First-principles data

crystal; space group; system; method; remark; result; lab value
MgCoGa; Imma; element: Co; r²SCAN, with a core hole; -; "mean Co 2p3/2 binding energy with a core hole 778.03 eV; range of the Co 2p3/2 binding energies over the sites 0.00 eV"; -
Lu3HgN; Pm-3m; -; r²SCAN; -; volume 19.9 Å³/atom; -
K2Pb(OH)6; R-3; -; r²SCAN+rVV10; -; formation energy -1.31 eV/atom; -
MnFe2B4; Immm; spin-paired calculation; r²SCAN+rVV10; -; formation energy -0.12 eV/atom; -
half-Heusler YPdSb; F-43m; -; the relaxation of a second structure type (r²SCAN+rVV10); -; calculated functional's gap in the PbFCl-type form 0.00 eV; -
SrB2Se4; I422; -; derived from G0W0 with the Bethe-Salpeter equation (from r²SCAN) and from G₀W₀@r²SCAN; -; ratio of the lowest singlet exciton's binding energy to G0W0's least direct gap 5.5 %; -
CuMgP2O7; P-1; -; r²SCAN+U; -; magnetic moment 0.00 μB/atom; -
Li2MgGeTe4; I-4; -; HSE; -; calculated band gap 1.92 eV; -
Zn2Sn2As3P; C2; -; AMSET (on r²SCAN's bands); -; "mobility of electrons in the cell 8781.9 cm²/(V s); mobility of holes in the cell 353.3 cm²/(V s)"; -
WFe2; P63/mmc; -; r²SCAN; -; "shear modulus 120 GPa; Young's modulus 307 GPa"; -
FeRh3Al4; P4/mmm; -; r²SCAN; -; formation energy -0.92 eV/atom; -
Y3Fe; Pnma; no spin; r²SCAN; -; calculated band gap 0.00 eV; -
MnSnF4; Cmc21; (021) surface; r²SCAN+U; may be polar; surface energy 0.47 J/m2; -
K4CdAs2; R-3m; -; r²SCAN+rVV10; -; volume 37.6 Å³/atom; volume 38.42 Å³/atom (diffraction)
TlCrO3; Pnma; -; HSE; -; "largest atomic moment 2.44 μB; magnetisation 0.00 T; lead of parallel spins over the best other order -20 meV per magnetic atom"; ordered moment 2.46 μB (for Cr, 1.5 K, neutron powder diffraction)
Sr3SiS4; Pmmm; -; derived from AFQMC on cohesion (with the RPA's size correction); -; correlation contribution to the cohesive energy 1.55 eV per atom; -
Mg2Mn3O8; P63mc; -; r²SCAN+U; -; bulk modulus 158 GPa; -
walstromite (BaCa2Si3O9); -; -; the RPA on formation and cohesion (on r²SCAN's orbitals); -; "cohesive energy by the RPA 6.01 eV per atom; formation energy by the RPA -3.32 eV per atom"; -
YZrN2; R-3m; -; r²SCAN; -; "shear modulus 156 GPa; Young's modulus 378 GPa"; -
Ti6Ga2N; P-3m1; (0001) surface; r²SCAN; -; surface energy 2.00 J/m2; -
Rb2CeO3; C2/m; -; HSE; -; calculated band gap 4.15 eV; -
Rb3ScF6; Fm-3m; -; r²SCAN+rVV10; -; formation energy -3.56 eV/atom; -
Ba2Sr2As2O; I4/mmm; -; r²SCAN; -; "shear modulus 31 GPa; Young's modulus 76 GPa"; -
WMo3Se8; P-6m2; -; r²SCAN+rVV10; -; magnetic moment 0.00 μB/atom; -
L10 CrPt; -; (201) facet; r²SCAN; -; surface energy 2.31 J/m2; -
Zr2MoO6; C2/m; -; r²SCAN; -; formation energy -3.08 eV/atom; -
LaMnSi; P4/nmm; -; r²SCAN; -; formation energy -0.61 eV/atom; -
Ti3ON3; Cmcm; double counting: following, bands: pbesol, kelvin: 600; PBEsol+DMFT at 600 K; -; magnetic ions' share of the states at the poorer edge of the gap by DMFT, taken as 0 if there is no gap or a wide band sets it 0.00 %; -
K2Zn(SO4)2·6H2O; P21/c; -; r²SCAN+U+rVV10; -; magnetic moment 0.00 μB/atom; -
Ca3SiBr2; Immm; (001) surface; r²SCAN; -; ionization potential 2.41 eV; -
HfZrC; Imma; -; GGA-PBEsol; -; formation energy -0.71 eV/atom; -
BaVO3; Pm-3m; -; r²SCAN; -; "density 6.44 g/cm³; energy above competing phases 79 meV/atom; cohesive energy 6.00 eV/atom; states at Fermi level 0.30 per eV per atom"; -